DFT results

compound, symmetry, functional, result, experiment
ThCr2Si2-type SrCo2Si2, I4/mmm, r2SCAN, λe-ph 0.18; percentage of the electron-phonon coupling constant λ from the three lowest branches 35 %; critical temperature for superconductivity 0.00 K; anisotropic superconducting transition temperature 0.00 K; phonon-enhanced Sommerfeld coefficient 4.3 mJ/(K² mol of formula units); density of states at the Fermi level for both spins 0.31 per eV per atom, -
half-Heusler MgCuBi, -, r2SCAN, λe-ph 0.17; percentage of the electron-phonon coupling constant λ from the three lowest branches 66 %; critical temperature for superconductivity 0.00 K; anisotropic superconducting transition temperature 0.00 K; phonon-enhanced Sommerfeld coefficient 1.2 mJ/(K² mol of formula units); density of states at the Fermi level for both spins 0.15 per eV per atom, -
yttrium iron carbide Y2Fe17C3, R-3m, PBEsol, electron-phonon coupling strength in the minority spin channel 1.07; λtr (minority spin) 1.06, -
niobium selenide Nb2Se, C2/m, r2SCAN, λe-ph 0.61; percentage of the electron-phonon coupling constant λ from the three lowest branches 16 %; critical temperature for superconductivity 3.1 K; anisotropic superconducting transition temperature 3.4 K; Tc (McMillan) 3.4 K; Tc (Allen-Dynes) 3.5 K, -
palladium bismuth sulfide Pd3Bi2S2, I213, PBEsol+SOC, λe-ph 0.40; percentage of the electron-phonon coupling constant λ from the three lowest branches 17 %; critical temperature for superconductivity 0.16 K; anisotropic superconducting transition temperature 0.15 K; Tc (McMillan) 0.18 K; Tc (Allen-Dynes) 0.19 K, -
SrGaSn, P63/mmc, r2SCAN, λe-ph 0.25; percentage of the electron-phonon coupling constant λ from the three lowest branches 50 %; critical temperature for superconductivity 0.00 K; anisotropic superconducting transition temperature 0.00 K; phonon-enhanced Sommerfeld coefficient 1.4 mJ/(K² mol of formula units); density of states at the Fermi level for both spins 0.16 per eV per atom, -
L21 YPd2Sn, -, PBEsol+SOC, λe-ph 1.43; percentage of the electron-phonon coupling constant λ from the three lowest branches 84 %; critical temperature for superconductivity 5.3 K; anisotropic superconducting transition temperature 5.4 K; Tc (McMillan) 5.0 K; Tc (Allen-Dynes) 5.6 K, "electron–phonon coupling constant 0.7 (polycrystal, by McMillan's formula, inverted McMillan formula from Tc and the Debye temperature), superconducting temperature 4.92 K (D0_3 (BiF3 type))"
CaSi3, I4/mmm, r2SCAN, λe-ph 0.52; percentage of the electron-phonon coupling constant λ from the three lowest branches 9 %; critical temperature for superconductivity 2.1 K; anisotropic superconducting transition temperature 2.1 K; Tc (McMillan) 2.3 K; Tc (Allen-Dynes) 2.3 K, -
Sr-Hg-Sn compound SrHgSn, P63mc, PBEsol+SOC, λe-ph 0.17; percentage of the electron-phonon coupling constant λ from the three lowest branches 32 %; critical temperature for superconductivity 0.00 K; anisotropic superconducting transition temperature 0.00 K; phonon-enhanced Sommerfeld coefficient 1.1 mJ/(K² mol of formula units); density of states at the Fermi level for both spins 0.13 per eV per atom, -
YRh2Si2, I4/mmm, r2SCAN, λe-ph 0.34; percentage of the electron-phonon coupling constant λ from the three lowest branches 25 %; critical temperature for superconductivity 0.00 K; anisotropic superconducting transition temperature 0.12 K; phonon-enhanced Sommerfeld coefficient 7.3 mJ/(K² mol of formula units); density of states at the Fermi level for both spins 0.46 per eV per atom, -
praseodymium cobalt boride PrCo4B, P6/mmm, PBEsol, electron-phonon coupling strength in the minority spin channel 1.73; λtr (minority spin) 1.69, -
Sc4Sn2CN, P-3m1, PBEsol+SOC, λe-ph 0.26; percentage of the electron-phonon coupling constant λ from the three lowest branches 30 %; critical temperature for superconductivity 0.00 K; anisotropic superconducting transition temperature 0.00 K; phonon-enhanced Sommerfeld coefficient 11 mJ/(K² mol of formula units); density of states at the Fermi level for both spins 0.45 per eV per atom, -
Zr-Cu-Bi compound Zr6CuBi2, P-62m, r2SCAN, λe-ph 0.36; percentage of the electron-phonon coupling constant λ from the three lowest branches 17 %; critical temperature for superconductivity 0.00 K; anisotropic superconducting transition temperature 0.12 K; phonon-enhanced Sommerfeld coefficient 22 mJ/(K² mol of formula units); density of states at the Fermi level for both spins 0.76 per eV per atom, -
Rb-Hg compound Rb2Hg7, P-3m1, r2SCAN, λe-ph 0.92; percentage of the electron-phonon coupling constant λ from the three lowest branches 45 %; critical temperature for superconductivity 1.7 K; anisotropic superconducting transition temperature 2.1 K; Tc (McMillan) 1.8 K; Tc (Allen-Dynes) 1.9 K, -
Ba-Mg-Al compound Ba2Mg16Al, R3m, r2SCAN, λe-ph 0.29; percentage of the electron-phonon coupling constant λ from the three lowest branches 10 %; critical temperature for superconductivity 0.00 K; anisotropic superconducting transition temperature 0.00 K; phonon-enhanced Sommerfeld coefficient 25 mJ/(K² mol of formula units); density of states at the Fermi level for both spins 0.43 per eV per atom, -
Ni-Bi compound NiBi2, C2/m, PBEsol+SOC, λe-ph 0.50; percentage of the electron-phonon coupling constant λ from the three lowest branches 26 %; critical temperature for superconductivity 0.63 K; anisotropic superconducting transition temperature 0.66 K; Tc (McMillan) 0.72 K; Tc (Allen-Dynes) 0.73 K, -
hafnium silicide Hf5Si3, P63/mcm, r2SCAN, λe-ph 0.28; percentage of the electron-phonon coupling constant λ from the three lowest branches 8 %; critical temperature for superconductivity 0.00 K; anisotropic superconducting transition temperature 0.00 K; phonon-enhanced Sommerfeld coefficient 8.5 mJ/(K² mol of formula units); density of states at the Fermi level for both spins 0.35 per eV per atom, -
strontium palladium silicide SrPdSi3, I4mm, r2SCAN, λe-ph 0.56; percentage of the electron-phonon coupling constant λ from the three lowest branches 27 %; critical temperature for superconductivity 2.6 K; anisotropic superconducting transition temperature 2.7 K; Tc (McMillan) 2.9 K; Tc (Allen-Dynes) 3.0 K, -
Sr-Au-Al compound SrAu2Al5, Immm, r2SCAN, λe-ph 0.36; percentage of the electron-phonon coupling constant λ from the three lowest branches 22 %; critical temperature for superconductivity 0.12 K; anisotropic superconducting transition temperature 0.14 K; Tc (McMillan) 0.15 K; Tc (Allen-Dynes) 0.15 K, -
Ni3Sn-type LaAl3, P63/mmc, r2SCAN, λe-ph 0.28; percentage of the electron-phonon coupling constant λ from the three lowest branches 17 %; critical temperature for superconductivity 0.00 K; anisotropic superconducting transition temperature 0.00 K; phonon-enhanced Sommerfeld coefficient 4.3 mJ/(K² mol of formula units); density of states at the Fermi level for both spins 0.36 per eV per atom, -
Sr-Pd-Ga compound SrPd2Ga5, Immm, r2SCAN, λe-ph 0.53; percentage of the electron-phonon coupling constant λ from the three lowest branches 39 %; critical temperature for superconductivity 0.94 K; anisotropic superconducting transition temperature 0.95 K; Tc (McMillan) 1.1 K; Tc (Allen-Dynes) 1.1 K, -
Y-Ru compound Y5Ru2, C2/c, r2SCAN, λe-ph 0.50; percentage of the electron-phonon coupling constant λ from the three lowest branches 16 %; critical temperature for superconductivity 0.79 K; anisotropic superconducting transition temperature 0.83 K; Tc (McMillan) 0.90 K; Tc (Allen-Dynes) 0.92 K, -
aurostibite (gold diantimonide), -, r2SCAN, λe-ph 0.39; percentage of the electron-phonon coupling constant λ from the three lowest branches 23 %; critical temperature for superconductivity 0.12 K; anisotropic superconducting transition temperature 0.17 K; Tc (McMillan) 0.15 K; Tc (Allen-Dynes) 0.15 K, superconducting temperature 0.58 K
strontium aluminum germanide Sr3Al2Ge2, Immm, r2SCAN, λe-ph 0.29; percentage of the electron-phonon coupling constant λ from the three lowest branches 11 %; critical temperature for superconductivity 0.00 K; anisotropic superconducting transition temperature 0.00 K; phonon-enhanced Sommerfeld coefficient 5.7 mJ/(K² mol of formula units); density of states at the Fermi level for both spins 0.27 per eV per atom, -